Q: What does PBE+D3(BJ) give for hexagonal Mg<sub>2</sub>Li(0001) (#194) (slab thickness = 7.6 Å) (remark: doubtful)?
A: The density of states within about 0.2 eV of the Fermi level is 0.508 states/eV per atom.

Task: estimate the GGA-PBE result for rhombohedral InAlO<sub>3</sub> (#161) (remark: doubtful).
Answer: hole mass (harmonic mean over directions) 2.648 m_e

Task: estimate the GGA-PBEsol result for a 2D form of Mo<sub>4</sub>SeS<sub>3</sub>Te<sub>4</sub>.
Answer: mean in-plane Young's modulus of the sheet 107.6 N/m

Q: What does HSEsol give for nitrogen at the sulfur position in a sheet of Pt<sub>3</sub>SSe<sub>5</sub> (1-in-4 replacement) (remark: doubtful)?
A: The electron affinity is 4.5 eV.

Task: estimate the GGA-PBE result for monoclinic ordered Na<sub>0.5</sub>Li<sub>0.5</sub>S(010) (#12) (slab thickness = 4.6 Å).
Answer: ionization potential 5.2 eV

Q: What does PBE+D3(BJ) give for gallium at the tin position in trigonal ordered Sn<sub>0.5</sub>Ge<sub>0.5</sub>Se<sub>2</sub> (#164) (1-in-4 replacement)?
A: The substitution energy is 0.3 eV.

Q: What does GGA-PBEsol give for tetragonal AlZr (#123) (remark: doubtful: the cell and its end members may not have kept one structure)?
A: The energy of mixing from Zr and Al in the Fm-3m structure is -465.6 meV/atom.

Q: What does MACE-MPA-0 (machine-learned potential) give for monoclinic tantalum pentoxide (Ta<sub>2</sub>O<sub>5</sub>) (#12)?
A: The volume is 14 Å³ per atom.
In the lab, Ta2O5 (Pmmm) shows a volume of 12.73 Å³/atom (diffraction).

Q: What does MACE-MPA-0+D3(BJ) (machine-learned potential) give for orthorhombic Bi<sub>2</sub>SeSCl<sub>2</sub> (#26) (remark: doubtful: it relaxed to a cell whose proportions differ from the given one's by over 8%)?
A: The volume is 27 Å³ per atom.

Q: What does PBEsol+D3(BJ) give for a 2D form of Sn<sub>3</sub>TeSe<sub>5</sub> (remark: doubtful)?
A: The ionization potential is 5.8 eV.

Q: What does DFT-LDA give for a neutral cadmium-site vacancy (4-fold site) in trigonal Cd<sub>2</sub>PI (#156) (36 atoms per supercell) (remark: doubtful: the moment doesn't fit the electron count, so bands are partly filled on this k-mesh)?
A: The net spin moment of the cell is 0.999 μB and the largest spin moment on one atom is 0.855 μB.

Q: What does r2SCAN+D3(BJ) give for a 2D form of monoclinic AlInS<sub>3</sub> (#8) (1 layer thick) (remark: doubtful)?
A: The ionization potential is 6.8 eV.

Q: What does r2SCAN meta-GGA give for the (100) surface of orthorhombic nickel monosilicide (NiSi) (#59) (slab thickness = 8.9 Å)?
A: The density of states within about 0.2 eV of the Fermi level is 0.355 states/eV per atom.

Task: estimate the DFT-LDA result for a neutral C interstitial in Nb2AlC MAX phase (P63/mmc) (32-atom cell).
Answer: density of states within about 0.4 eV of the Fermi level 0.385 states/eV per atom

Q: What does r2SCAN meta-GGA give for monoclinic SnGeCSi<sub>9</sub> (#8)?
A: The mean distance from Ge to its 4 nearest neighbours is 2.363 Å and the mean distance from C to its 4 nearest neighbours is 2.093 Å.

Q: What does r2SCAN meta-GGA give for a neutral nitrogen-site vacancy (next to 6 Hf) in hexagonal Zr<sub>2</sub>Hf<sub>2</sub>CN<sub>3</sub> (#187) (32 atoms per supercell)?
A: The density of states within about 0.4 eV of the Fermi level is 0.253 states/eV per atom.

Q: What does LAK give for orthorhombic Zr<sub>3</sub>Hf<sub>3</sub>Si<sub>2</sub>O<sub>16</sub> (#22) (remark: doubtful: it includes the strain energy of another functional's geometry)?
A: The energy of mixing from Zr3SiO8 and Hf3SiO8 in the P-43m structure is 0.860 meV/atom.

Q: What does HSE06@PBE give for trigonal Sn<sub>2</sub>GeSeTe<sub>2</sub>(11-20) (#156) (slab thickness = 8.7 Å)?
A: The theoretical smallest direct gap is 1.152 eV.

Q: What does B3LYP give for cubic Cr<sub>4</sub>CdMgSe<sub>8</sub> (#216)?
A: The theoretical band gap is 1.9 eV.

Task: estimate the DFT-LDA result for orthorhombic WHfO<sub>4</sub>(100) (#65) (slab thickness = 6.8 Å) (remark: doubtful: it includes the strain energy of another functional's geometry).
Answer: surface energy 1.1 J/m²

Task: estimate the GGA-PBEsol result for a neutral zinc-on-copper antisite in trigonal ZnCuS<sub>2</sub> (#156) ((0001) biaxial strain ε = +2%, 36-atom cell, relative to the pure elements).
Answer: defect formation energy -1.3 eV

Task: estimate the GGA-PBE result for zircon-type ScPO4 (I41/amd).
Answer: lattice constant a 6.670 Å, lattice constant c 5.830 Å, density 3.584 g/cm³, mean distance to the nearest neighbour 1.658 Å and shortest distance between two atoms 1.551 Å
In experiments on ScPO4 (I41/amd), a = 6.574, c = 5.791 Å (diffraction) and the density is 3.71 g/cm³ (pretulite, calculated from X-ray cell).

Task: estimate the GGA-PBE result for trigonal Nb<sub>8</sub>C<sub>7</sub>N (#164).
Answer: volume 11 Å³ per atom

Task: estimate the GGA-PBEsol result for a (11-20)-oriented film of tantalum nitride (TaN) (roughly 7 Å in thickness, outermost Ta sites occupied by Nb).
Answer: work function 4.1 eV

Q: What does HSE06@PBE give for MgCdZnO3 (P3m1)?
A: The theoretical widest gap near the Fermi level is 2.730 eV and the theoretical gap between filled and empty levels is 2.730 eV.

Q: What does GGA-PBEsol give for a neutral Nb interstitial in Y2TaNbO8 (C2) (24-atom cell, from the pure elements)?
A: The defect formation energy is 3.2 eV.

Task: estimate the WC result for rhombohedral AlInZnO<sub>4</sub>(11-20) (#160) (slab thickness = 6.6 Å).
Answer: electron affinity 4.5 eV

Task: estimate the GGA-PBEsol result for monoclinic ordered Al<sub>1.5</sub>In<sub>0.5</sub>O<sub>3</sub> (#7).
Answer: mean electron mass 0.34 electron masses

Q: What does PET-OMat-S (machine-learned potential) give for Al3BAs4 (P-43m)?
A: The shear modulus (Hill average) is 49.05 GPa, the Young's modulus (Hill average) is 121.1 GPa, the energy of mixing from BAs and AlAs in the F-43m structure is 120.8 meV/atom, the Poisson's ratio (Hill average) is 0.235, the Vickers hardness (empirical estimate) is 7.407 GPa and the longitudinal speed of sound in a polycrystal is 6.041 km/s.

Task: estimate the GGA-PBEsol result for hexagonal LuCsS<sub>2</sub> (#194).
Answer: lattice constant a 3.949 Å, lattice constant c 15.78 Å, density 5.797 g/cm³, mean distance to the nearest neighbour 2.866 Å and shortest distance between two atoms 2.689 Å
Experimentally, LuCsS2 (P63/mmc) has a = 3.98 Å.

Q: What does GGA-PBE give for rock-salt titanium nitride(001) (#225) (slab thickness = 10.5 Å)?
A: The density of states within about 0.2 eV of the Fermi level is 0.417 states/eV per atom.

Task: estimate the DFT-LDA result for tetragonal CuSr<sub>2</sub>O<sub>2</sub>Br<sub>2</sub>(100) (#139) (slab thickness = 10.0 Å).
Answer: surface energy 1.2 J/m²